Calculated properties

We ran revPBE on CaTe2O5 (P21/c) and found that its calculated band gap Eg is 3.80 eV. We ran r2SCAN+D4 on ilmenite magnesium metatitanate (remark: the highest of several in any direction) and found that its LO phonon frequency at Γ is 820 cm-1. We ran SCAN on Os2Sc (P63/mmc) and found that its atomic volume is 16.2 Å3/atom. We ran SCAN on δ-niobium mononitride and found that its atomic volume is 10.7 Å3/atom. In the lab, it shows a volume of 10.57 Å³/atom (diffraction). We ran B3LYP on orthorhombic gadolinium scandate (based on the r2SCAN crystal structure) and found that its calculated smallest direct band-gap energy Eg,dir is 6.40 eV. We ran r2SCAN+D4 on CsCl-type RuZr and found that its atomic volume is 17.2 Å3/atom. In the lab, RuZr (Pm-3m) shows a volume of 17.16 Å³/atom (diffraction). When InHg7S6Cl5 (P-1) is calculated with B3LYP (remark: it relaxed far from the starting structure), the atomic volume is 29.8 Å3/atom. In experiments on it, the volume is 25.02 Å³/atom (293 K, diffraction). When corundum-type chromic oxide is calculated with AM05, the atomic volume is 9.3 Å3/atom. Experimentally, it has a volume of 9.64 Å³/atom (diffraction). We ran r2SCAN+D3 on 1T-zirconium(IV) sulfide (P-3m1) (remark: the highest polar mode's) and found that its TO(Γ) frequency is 329 cm-1. When A15 trivanadium silicide (Pm-3n) is calculated with HSE06+D3, the total magnetic moment per atom is 0.23 μB/atom. We ran HSE06, corrected for spin-orbit coupling on kyawthuite (bismuth antimonate) (C2/c) and found that its E_form is -1.25 eV/atom. We ran RPA on hexagonal palladium silicide (based on the r2SCAN crystal structure) and found that its E_coh is 4.55 eV/atom. When Ru2USi2 (I4/mmm) is calculated with r²SCAN, the lattice parameter along the a axis is 4.165 Å and the c is 9.554 Å. In experiments on it, a = 4.121 Å (ThCr2Si2 type). We ran r2SCAN+rVV10 on EuGe2-type strontium digermanide and found that its atomic volume is 25.0 Å3/atom. Experiment gives it a volume of 25.11 Å³/atom (diffraction). We ran optB86b-vdW on NaGe3P3 (Pmc21) and found that its lattice parameter along the a axis is 3.640 Å, its lattice parameter b is 8.341 Å and its c is 10.374 Å. Experiment gives NaGe3P3 (Pmc21) a = 3.628, b = 8.407, c = 10.332 Å (93 K, diffraction, on the paper's own axes). We ran r2SCAN+D4 on trigonal lithium hexafluorozirconate (remark: the highest of several in any direction) and found that its LO phonon frequency at Γ is 638 cm-1. When gold trichloride (P21/c) is calculated with vdW-DF2, the atomic volume is 28.7 Å3/atom. When AuCl3 (P21/c) is measured, the volume is 26.81 Å³/atom (diffraction). When Bi2Ca (Cmcm) is calculated with revPBE, the lattice parameter along the a axis is 4.838 Å, the lattice parameter b is 17.363 Å and the c is 4.627 Å. Experiment gives it a = 4.721, c = 4.619 Å (ZrSi2-type orthorhombic, 273 K, Cmcm setting, powder X-ray diffraction, on the paper's own axes). We ran HSE06+D3 on ZnMn2As2 (P-3m1) (remark: D3 may have made this false) and found that its calculated band gap Eg is 1.06 eV. When AuBe5-type ZrNi5 (F-43m) is calculated with r2SCANh, the m_spin(Zr) is 0.20 μ_B and the m_spin(Ni) is 0.97 μ_B. When brucite magnesium dihydroxide (P-3m1) is calculated with PET-MAD, harmonic, on a structure that the potential relaxed and DFT didn't (remark: without LO-TO splitting), the top zone-centre optical mode is 3851 cm-1. Experimentally, it has a highest zone-centre phonon of 3696 cm⁻¹ (brucite, powder, FTIR). When rock-salt lead(II) telluride is calculated with r²SCAN, the calculated band gap Eg is 1.10 eV. When it is measured, the band gap is 0.19 eV (rock salt, 4 K, earlier experiment). We ran vdW-DF2 on YBCO (Ba2YCu3O7) and found that its E_form is -2.13 eV/atom. Experimentally, it has a formation enthalpy of -2.12 eV/atom (solution calorimetry). When skutterudite cobalt triphosphide is calculated with RPBE, the atomic volume is 14.7 Å3/atom. In experiments on it, the volume is 14.33 Å³/atom (diffraction).